At the DFT-r2SCAN level, hexagonal rubidium antimonide shows an electron band mass of 0.15 m_e.

According to DFT (LDA), a 2D sheet of ReWS4 (+2% uniaxial strain in its plane, at right angles to a shortest lattice vector) has a DOS within ~0.2 eV of E_F of 0.440 states/eV per atom, a strain energy per atom of 2.715 meV atom⁻¹ and a 2D uniaxial stress σ (positive in tension) of 1.883 N/m.

At the DFT-PBE level, PbFe2O4 in Ama2 (remark: not the ground state) shows a volume of 16.4 Å3/atom.

According to PBE+D3(BJ), rhombohedral LaAlO3 in R-3c (+2% biaxial strain in the (11-20) plane) has a calculated electronic band gap of 3.32 eV. When unstrained LaAlO3 (R-3c) is measured, the band gap is 5.6 eV (single crystal, optical measurement).

According to DFT-PBEsol, trigonal Zn2STe in P3m1 (remark: doubtful: the gap is so narrow that the bands may be inverted) has an electron band mass of 0.10 m_e.

According to DFT-PBE, Ca3SnS in Pm-3m has an E_form of -1.11 eV atom⁻¹.

According to GW (G0W0 from PBEsol), cubic sodium hexafluoroindate in Fm-3m has a calculated direct gap E_g,dir of 8.755 eV.

According to GLLB-SC, hexagonal germanium telluride in P6_3/mmc (on the lattice of SnTe) (remark: doubtful) has an orientationally averaged effective hole mass (harmonic average) of 0.212 m_e. Measurements on GeTe (R3m) find a hole mass of 0.3 m_e (2e+20 carriers per cm³, density-of-states).

According to GFN1-xTB (tight binding), hexagonal MoWS4 in P-6m2 (+2% biaxial strain in the (0001) plane, other dimensions held) (remark: doubtful: it relaxed to a cell whose proportions differ from the given one's by over 8%) has a strain energy per atom of 9.061 meV atom⁻¹ and an average in-plane stress (tensile positive) of 4.034 GPa.

At the DFT-PBEsol level, cubic NaLi2Sb in Fm-3m (on the lattice of Li2NaBi) (remark: without LO-TO splitting) shows an ω_max(Γ) of 275 cm⁻¹.

At the RPBE level, half-Heusler SnAuSc in F-43m (+3% uniaxial strain along [001]) shows a volume of 23.8 Å3/atom. In the lab, unstrained SnAuSc (F-43m) shows a volume of 22.04 Å³/atom (diffraction).

According to DFT-r2SCAN, tetragonal Cu3Cd3P4 in P-42m (at 8 GPa) (remark: doubtful) has a DOS within ~0.2 eV of E_F of 0.471 states/eV per atom.

At the DFT-PBE level, rhombohedral GaBAsSb in R3m shows a K_0 of 74 GPa.

According to DFT-PBE, rhombohedral YLaN2 in R-3m has a ρ_calc of 6.380 g/cm³ and an average nearest-neighbor distance ⟨d_NN⟩ of 2.529 angstrom.

According to DFT-r2SCAN, orthorhombic barium pyrovanadate in Cmcm has a maximum local spin moment of 0.000 Bohr magnetons.

According to PET-MAD-S 1.6 (machine-learned potential), rhombohedral Zr2V2C3N in R-3m has an E_form of -0.87 eV atom⁻¹.

According to optB88-vdW, orthorhombic GaSc3N4 in Pmmm (on the lattice of Sc3InN4) has a calculated direct gap E_g,dir of 0.605 eV.

At the DFT-r2SCAN level, LiMnPO4 in Pnma shows a maximum local spin moment of 4.580 Bohr magnetons. When it is measured, the ordered moment is 5.2 μB (olivine, for Mn, neutron diffraction).

At the WC level, hexagonal GaInBi2O6 in P-6m2 (at 1.5 GPa) shows an electron band mass of 0.38 m_e.

At the DFT-PBE level, Zr3Fe3C in Fd-3m shows an E_form of -0.36 eV atom⁻¹.

According to PET-OMat-S (machine-learned potential), tetragonal Rh6WTa in P4/mmm (remark: without LO-TO splitting) has an ω_max(Γ) of 218 cm⁻¹.

At the HSE06@PBE level, MgSnO2 in Imma (+0.5% uniaxial strain along [010]) shows a calculated direct gap E_g,dir of 2.536 eV.

According to PBE+D3(BJ), orthorhombic LiCs5S6 in Amm2 has a calculated electronic band gap of 1.46 eV.

At the DFT-r2SCAN level, orthorhombic Sn2ScKO6 in Amm2 (at 4 GPa) shows a unit-cell parameter a of 7.993 angstrom, a lattice constant b of 5.593 angstrom, a unit-cell edge length c of 5.785 angstrom, a ρ_calc of 5.361 g/cm³, an average nearest-neighbor distance ⟨d_NN⟩ of 2.082 angstrom and a shortest center-to-vertex distance in the Sc coordination polyhedron of 2.021 angstrom.